DFT results

## cubic Ba$_{2}$ZnWO$_{6}$ in Fm$\bar{3}$m, No. 225
revTPSS results
calculated band gap E$_{g}$: 3.03 eV

## monoclinic La$_{2}$Ti$_{2}$O$_{7}$ in P2$_{1}$, No. 4
HSE06+D3 results
calculated band gap E$_{g}$: 4.51 eV
experiment: band gap 3.8 eV (monoclinic perovskite)

## monoclinic Pb$_{3}$BiV$_{3}$O$_{12}$ in Cc, No. 9
r2SCAN0 results
calculated band gap E$_{g}$: 4.80 eV

## hexagonal CuH in P6$_{3}$mc, No. 186
DFT (PBEsol) results
calculated band gap E$_{g}$: 0.57 eV

## cristobalite-type BPO$_{4}$ in I$\bar{4}$, No. 82, single point on the r2SCAN geometry
hybrid DFT (HSE06) results
calculated band gap E$_{g}$: 9.52 eV

## monoclinic Li$_{2}$In$_{2}$GeS$_{6}$ in Cc, No. 9
hybrid DFT (HSE06) results
calculated band gap E$_{g}$: 3.17 eV
experiment: optical gap 3.45 eV (at an unstated temperature)

## Sm4GaSbS9 in Aea2
DFT (PBEsol) results
remark: 4f levels left out
calculated band gap E$_{g}$: 2.08 eV
experiment: optical gap 2.23 eV (orthorhombic)

## monoclinic Tl$_{2}$TeI$_{6}$ in P2$_{1}$/c, No. 14, geometry: r2SCAN-rVV10
G0W0@r2SCAN results
calculated band gap E$_{g}$: 2.43 eV
experiment: optical gap 1.47 eV (optical)